Simulation summary

compound & symmetry & case & experimental value & functional & remark & result \\
\hline
MgZrRuGa & F-43m & - & - & DFT (PBE) & - & mean density of states in a window of roughly ±0.2 eV centred on EF 0.608 states/eV per atom; Fermi-surface average of vF 4.445 10⁵ m/s \\
L10 PdFe & P4/mmm & - & - & CHGNet 0.3.0 (machine-learned potential) & doubtful: it relaxed to a cell whose proportions differ from the given one's by over 8% & mean atomic volume 13.9 A^3/atom \\
Mg2SSe & P-4m2 & - & - & WC & - & mean atomic volume 24.3 A^3/atom \\
B2 AlRu & - & - & volume 13.39 Å³/atom (diffraction) & DFT (PBE) & - & mean atomic volume 13.6 A^3/atom \\
HfSeO & - & ultrathin sheet & - & DFT (r2SCAN) & without LO-TO splitting & highest-frequency Γ mode without LO–TO splitting 465 1/cm \\
WSbBr & P-6m2 & on the lattice of WAsBr & - & rev-vdW-DF2 & - & ⟨dNN⟩ 2.713 angstrom; average nearest-neighbor distance at the 3-coordinate Sb site 2.782 angstrom \\
PdCs2C2 & P-3m1 & - & - & DFT (LDA) & - & calculated E_gap 1.57 eV \\
TaHfN2 & P-6m2 & - & - & DFT (LDA) & doubtful & Fermi-surface average of vF 4.832 10⁵ m/s \\